Computed values

HSE06 gives SrPbRu₂O₆ in Pmma, No. 51 (Pmma-ordered, unlike-pair fraction 33%) a net magnetic moment μ of 0.40 Bohr magnetons per atom.
MACE-MPA-0 (machine-learned potential) predicts that MgZn₄CdTe₆ in C2, No. 5 has a bulk modulus B_0 of 42 GPa.
LAK gives AuAg₂Sn₃ in Fmm2, No. 42 (remark: doubtful: it includes the strain energy of another functional's geometry) an enthalpy of formation of 0.30 eV per atom.
GGA-PBE predicts that a two-dimensional structure of molybdic oxide (MoO₃) (strained +1% along both in-plane axes) has a strain energy per atom of 1.014 meV/atom and a mean normal membrane stress (tension positive) of 1.231 N/m.
LAK predicts that TiFe in Pm3̄m, No. 221 (at 8 GPa) (remark: doubtful) has a density of states within about 0.2 eV of the Fermi energy of 0.176 states/eV per atom.
GGA-PBEsol predicts that NaKTaNbO₆ in R3, No. 146 has an enthalpy of formation of -2.65 eV per atom.
HSE06@PBE predicts that RbAu₃S₂ in C2/m, No. 12 has a calculated E_g of 2.19 eV.
PET-OMat-S (machine-learned potential) predicts that HfAu2 in I4/mmm has an atomic volume of 18.7 Å^3/atom.
EAM (force field) predicts that PtNi5Al2 in R-3m has a lowest optical phonon frequency at Γ (imaginary shown as negative) of 81.23 1/cm.
r²SCAN gives PdCoNi6 in R-3m a net magnetic moment μ of 0.77 Bohr magnetons per atom.
GGA-PBEsol predicts that PbZrTa2Se8 in Cm has a mean Zr-site bond distance (CN = 5) of 2.601 Å.
GW (G₀W₀@PBE) predicts that gamma-gallium monoselenide in R3m, No. 160 has a calculated E_g of 1.71 eV. When it is measured, the band gap is 2.0 eV.
PET-OMAD-S (machine-learned potential) predicts that beta-Mg3As2 in P-3m1 (remark: without LO-TO splitting) has an ω_max(Γ) of 283 1/cm.
LDA gives Fe₂CoNi in P4/mmm, No. 123 (uniaxial strain ε = +0.5% along [001]) a net magnetic moment μ of 1.90 Bohr magnetons per atom.
GFN1-xTB (tight binding) predicts that ZrPtSe4 in P-3m1 (+1.6% biaxial strain in the (0001) plane) (remark: doubtful: it relaxed to a cell whose proportions differ from the given one's by over 8%) has a density of states within about 0.2 eV of the Fermi energy of 0.404 states/eV per atom, a strain energy per atom of 3.820 meV/atom and an average in-plane stress (σ_xx + σ_yy)/2 (tensile > 0) of 1.646 GPa.
GGA-PBE predicts that Ru3Co2Cu in Pm has a minimum first-shell distance around Co of 2.486 Å and a longest Co–neighbour distance in the first coordination sphere of 2.742 Å.
PBE+U gives Co₂VO₃F₃ in Pmn2₁, No. 31 a net magnetic moment μ of 0.67 Bohr magnetons per atom.
GW (G₀W₀@PBE) predicts that SnSiO₄ in Cmmm, No. 65 (-1% (001) biaxial strain) has a calculated lowest direct bandgap of 4.339 eV.
LDA predicts that BaNa₂S₂ in P3̄m1, No. 164 has an enthalpy of formation of -1.74 eV per atom.
GGA-PBE predicts that SnGeO₂ in P4mm, No. 99 (remark: doubtful: it includes the strain energy of another functional's geometry) has an enthalpy of formation of -1.09 eV per atom.
HSE06@PBE predicts that HCdOCl in P6₃mc, No. 186 has a calculated lowest direct bandgap of 3.837 eV.
PBEsol+U gives chalcopyrite ZnSiAs2 in I-42d (-2% biaxial strain in the (100) plane) an atomic volume of 20.7 Å^3/atom.
GGA-PBE gives Ge3SiO8 in Imm2 a ρ of 5.556 g/cm³, a nearest-neighbor distance averaged over all atoms of 1.847 Å, a cell parameter a of 6.256 Å, a unit-cell edge length b of 6.262 Å and a lattice constant c of 11.41 Å.
PET-OMAD-S+D3(BJ) (machine-learned potential) gives Cd₃AlGaSnO₈ in Cm, No. 8 (-1% (010) biaxial strain) a strain energy per atom of 1.772 meV/atom and an average in-plane stress (σ_xx + σ_yy)/2 (tensile > 0) of -2.280 GPa.
GGA-PBEsol gives Ge₃Si₇ in R3m, No. 160 (+1.6% (010) biaxial strain) a lattice constant c of 48.46 Å, a ρ of 3.214 g/cm³, a nearest-neighbor distance averaged over all atoms of 2.393 Å, a minimum first-shell distance around Si of 2.378 Å, a longest Si–neighbour distance in the first coordination sphere of 2.440 Å and a strain perpendicular to the (010) plane of -0.753 %.
PET-OMat-S (machine-learned potential) predicts that Mg₆PdSb in Amm2, No. 38 has an enthalpy of formation of -0.21 eV per atom.
rSCAN gives InGaAl2Sb4 in Cm a calculated lowest direct bandgap of 0.702 eV.
PET-OMat-S (machine-learned potential) predicts that HfZrNi2Si4 in Pm (remark: without LO-TO splitting) has an ω_max(Γ) of 401 1/cm.
PET-MAD-S 1.6 (machine-learned potential) predicts that In₃GaO₆ in R3, No. 146 (uniaxial strain ε = +1.2% along [0001]) has an atomic volume of 12.0 Å^3/atom.
r²SCAN gives RbMgBi in P4/nmm an effective mass of electrons of 0.10 mₑ.
SevenNet-l3i5 (machine-learned potential) predicts that rhombohedral Sb in R-3m (-2.25% uniaxial strain along [1-100], other dimensions held) has a strain energy per atom of 3.396 meV/atom and a σ (uniaxial, tension positive) of -1.520 GPa.
GGA-PBEsol predicts that a two-dimensional structure of WMoS₄ (strained +2% along both in-plane axes) (remark: without LO-TO splitting) has an ω_max(Γ) of 450 1/cm.